First-principles data

Q: What does PET-OMat-S (machine-learned potential) give for rhombohedral Sn6BiAs (R3m)?
A: The energy of formation is 0.05 eV/atom.

Task: estimate the MACE-MPA-0 (machine-learned potential) result for trigonal Zn2PbS3 (P-3m1).
Answer: energy of formation -0.46 eV/atom

Q: What does PBEsol give for rhombohedral KCu3S2 (R-3m)?
A: The energy of formation is -0.34 eV/atom.

Task: estimate the LDA result for trigonal Hf2TaMoS8 (P3m1).
Answer: energy of formation -1.49 eV/atom

Task: estimate the PBEsol result for tetragonal Ti3MoC4 (I4/mmm).
Answer: energy of formation -0.76 eV/atom

Q: What does LAK give for SrPbO3 (R-3c)?
A: The energy of formation is -1.99 eV/atom.
As measured, SrPbO3 (Pnma) has a formation enthalpy of -949.4 kJ/mol (powder, 298.15 K, isoperibol solution calorimetry in 6M HCl).

Q: What does PET-MAD-S 1.6 (machine-learned potential) give for trigonal Sn6SiC (P3m1)?
A: The energy of formation is 0.49 eV/atom.

Q: What does r²SCAN give for orthorhombic In4GaScP6 (Pmm2)?
A: The energy of formation is -0.50 eV/atom.